We ran PBEsol on antifluorite Rh2P and found that its E_form is -0.82 eV atom⁻¹.
When TaWMoP3 [P-6, #174] is calculated with r2SCAN, the E_form is -0.72 eV atom⁻¹.
We ran PBEsol on LiPt5 [P6/mmm, #191] and found that its E_form is -0.06 eV atom⁻¹.
When V2TaNbC4 [P4/mmm, #123] is calculated with PBE, the E_form is -0.51 eV atom⁻¹.
When L12 TiPd3 is calculated with r2SCAN, the E_form is -0.66 eV atom⁻¹. Measurements on TiPd3 (P63/mmc) find a formation enthalpy of -260 kJ/mol (powder, direct synthesis calorimetry).
We ran r2SCAN+rVV10 on TaAlRu2 [P4/mmm] and found that its E_form is -0.74 eV atom⁻¹.
We ran LDA on HfTaCN [P4/mmm, #123] and found that its E_form is -1.37 eV atom⁻¹.
When CaP6 [Pm-3m, #221] is calculated with MACE-MPA-0 (machine-learned potential), the E_form is 0.52 eV atom⁻¹.